Calculated properties

When a (001)-cut slab of AuY5Te4 (about 9 Å thick (on the ordered crystal's own axes), with Gd for the outermost Y) is calculated with r2SCAN meta-GGA, the mean density of states in a window of roughly ±0.2 eV centred on EF is 0.494 states/eV per atom, the DOS spin polarization near EF is -32.25 % and the maximum spin magnetic moment on a single atom is 6.913 μ_B. We ran HSE06 hybrid DFT on AlInSb2 (space group P-4m2, No. 115) and found that its calculated minimum vertical band gap is 1.150 eV. When TaNO (space group C2/m) is calculated with r2SCAN+rVV10, the calculated widest band gap in the vicinity of the Fermi level is 2.641 eV and the calculated energy separation between the highest filled and lowest empty states is 2.641 eV. In experiments on it, the band gap is 2.03 eV (powder, optical). When a neutral P vacancy (next to 4 Ga) in Ga3AlP3Sb (space group R3m) (32-atom cell, from the pure elements) is calculated with SevenNet-l3i5 (machine-learned potential), the ΔEf is 1.7 eV. When a Sb_Ge center in Cu2Au3Ge (space group P4/mmm, No. 123) (1 in 4) is calculated with r2SCAN meta-GGA, the a-axis lattice constant is 3.152 Å, the unit-cell parameter c is 9.701 Å, the ⟨dNN⟩ (dopant site, 14-fold coordination) is 3.082 Å and the volume change per atom is 2.248 %. We ran HSE12 on the (010) face of SnNi2Y2 (space group Immm, No. 71) (11.1 Å film) and found that its mean density of states in a window of roughly ±0.2 eV centred on EF is 0.422 states/eV per atom. We ran r2SCAN meta-GGA on a neutral v_N center (site 5 of 8) in AlGa2B5N8 (space group Pm, No. 6) (32-atom cell) (remark: doubtful) and found that its net magnetic moment of the simulation cell (spin only) is 0.125 μ_B and its maximum spin magnetic moment on a single atom is 0.036 μ_B. When the (10-10) surface of Ba3MnSb2O6 (space group P-3m1) (5.0 Å film) is calculated with HSE06 hybrid DFT, the magnetic moment per atom is 0.2 μ_B/atom. When FeLaSi2 (space group P21/m, No. 11) is calculated with r2SCAN+rVV10, the mean density of states in a window of roughly ±0.4 eV centred on EF is 0.527 states/eV per atom. When Sn8As6SeS (space group Immm) is calculated with r2SCAN meta-GGA, the Se–neighbour distance averaged over the 6 closest atoms is 2.945 Å. When the (11-20) surface of In2Ga2PSb3 (space group P3m1) (10.8 Å film) is calculated with GGA-PBEsol, the ionisation energy is 4.7 eV. We ran r2SCAN+rVV10 on Cu9Ni3Pt4 (space group Amm2, No. 38) and found that its mean density of states in a window of roughly ±0.4 eV centred on EF is 0.589 states/eV per atom, its DOS spin polarization near EF is -38.60 % and its maximum spin magnetic moment on a single atom is 0.876 μ_B. When a W_Mo center in Ru5Mo (space group P-6m2, No. 187) (25% W) is calculated with DFT-LDA, the mean density of states in a window of roughly ±0.4 eV centred on EF is 0.908 states/eV per atom. When CoTi3Zr3SeS (space group P-6, No. 174) is calculated with BLYP (remark: doubtful: it includes the strain energy of another functional's geometry), the ΔH_mix relative to Zr3Ti3CoSe2 (P-62m) and Zr3Ti3CoS2 (P-62m) is -0.107 meV per atom. We ran r2SCAN+D4 on the (110) face of CaSr2 (space group I4/mmm, No. 139) (8.7 Å film) and found that its mean density of states in a window of roughly ±0.2 eV centred on EF is 1.207 states/eV per atom. We ran HSE12 on the (110) face of Sc5Si2Te2 (space group Cmce, No. 64) (12.9 Å film) (remark: doubtful: it includes the strain energy of another functional's geometry) and found that its surface energy per unit area is 1.3 J/m^2. When a neutral v_Ni center in NiPtTi2Ge2 (space group P-4m2, No. 115) (24-atom cell) is calculated with CAM-B3LYP, the calculated widest band gap in the vicinity of the Fermi level is 2.464 eV and the calculated energy separation between the highest filled and lowest empty states is 2.464 eV. When a neutral Cu_Al center in Al2CuIr (space group Fm-3m, No. 225) (32-atom cell) is calculated with GGA-PBEsol, the mean density of states in a window of roughly ±0.4 eV centred on EF is 0.360 states/eV per atom. When Ta substituting for Zr (14-fold site) in Zr3Pt5 (space group P4/mmm) (1 in 12) is calculated with r2SCAN meta-GGA, the mean density of states in a window of roughly ±0.4 eV centred on EF is 0.443 states/eV per atom. We ran SCAN+rVV10 on a neutral v_Y center in ScYNa2Se4 (space group P2/m, No. 10) (32-atom cell, from the pure elements) (remark: doubtful: it includes the strain energy of another functional's geometry) and found that its ΔEf is 9.0 eV. When LaZn2As2 (space group P-3m1) is calculated with r2SCAN meta-GGA, the cell volume per atom is 22 A^3/atom. When a (100)-cut slab of In3Ru (about 7 Å thick) is calculated with GGA-PBEsol (remark: doubtful), the vacuum work function is 4.1 eV. When GdRbTe4 (space group P4/nbm, No. 125) is calculated with GGA-PBEsol, the formation energy is -1.0 eV/atom. When a Se_O center in anatase titanium(IV) oxide (space group I41/amd, No. 141) (1 in 20) is calculated with HSE06 hybrid DFT, the unit-cell parameter c is 9.613 Å, the ⟨dNN⟩ (dopant site, 3-fold coordination) is 2.409 Å and the volume change per atom is 5.842 %. We ran DFT-LDA on Mo2WZrS8 (space group P3m1, No. 156) and found that its mean density of states in a window of roughly ±0.4 eV centred on EF is 0.145 states/eV per atom. When NbSiSb (space group P4/nmm, No. 129) is calculated with r2SCAN meta-GGA, the a-axis lattice constant is 3.652 Å, the unit-cell parameter c is 8.213 Å, the D_calc is 7.359 g/cm3, the average nearest-neighbor distance ⟨dNN⟩ is 2.702 Å and the Sb–neighbour distance averaged over the 9 closest atoms is 3.037 Å. When a neutral v_Ga center in GaZn3O4 (space group I-42m, No. 121) (32-atom cell) is calculated with GGA-PBEsol, the mean density of states in a window of roughly ±0.4 eV centred on EF is 0.049 states/eV per atom. When a (100) film of CaCo4As2 (about 14 Å thick (on the ordered crystal's own axes), with P for the outermost As) is calculated with r2SCAN meta-GGA, the calculated VBM–CBM gap is 0.0 eV. When a Ge_As center in MgBaAsH (space group P3m1, No. 156) (1 in 9) is calculated with GGA-PBEsol, the net magnetic moment of the simulation cell (spin only) is 1 μ_B and the maximum spin magnetic moment on a single atom is 0.313 μ_B. When the (110) surface of RbAlS2 (space group Ama2) (10.5 Å film) is calculated with r2SCAN+SOC (remark: doubtful: it includes the strain energy of another functional's geometry), the surface energy per unit area is 0.6 J/m^2. When the (010) face of AuNaSe2 (space group P21/c, No. 14) (8.4 Å film) is calculated with HISS, the CBM depth below vacuum is 4.6 eV. We ran GGA-PBEsol on the (110) face of cubic AlNaCs2F6 (space group Fm-3m, No. 225) (12.1 Å film) and found that its ionisation energy is 7.1 eV.